First-principles data

When Fe21V2B6 [Fm-3m] is calculated with DFT-r2SCAN, the net magnetization is 1.76 T and the spin polarisation at the Fermi level is -27 %.
In experiments on Fe5B2P (I4/mcm), the saturation moment per atom is 1.075 μB (tetragonal Cr5B3-type, single crystal, magnetisation). We ran DFT-r2SCAN on Fe5B2P [I4/mcm] and found that its net magnetization is 1.67 T and its spin polarisation at the Fermi level is -50 %.
We ran r2SCAN+U on Mn7FeP12O48 [P1] and found that its net magnetization is 0.13 T and its spin polarisation at the Fermi level is 99 %.
We ran r2SCAN+U on CuPtF6 [Cc] and found that its net magnetization is 0.12 T.
We ran DFT-r2SCAN on Pd3Ni5 [P4/mmm] and found that its net magnetization is 0.53 T and its spin polarisation at the Fermi level is -69 %.
When BiAuEuCa [F-43m] is calculated with r2SCAN+rVV10, the net magnetization is 0.74 T and the spin polarisation at the Fermi level is 99 %.
We ran DFT-r2SCAN on Al3Pd2FeTi3 [P-62m] and found that its net magnetization is 0.13 T and its spin polarisation at the Fermi level is 39 %.
When Al4Cr2Sc [I4/mmm] is calculated with DFT-r2SCAN, the net magnetization is 0.013 T and the spin polarisation at the Fermi level is -4 %.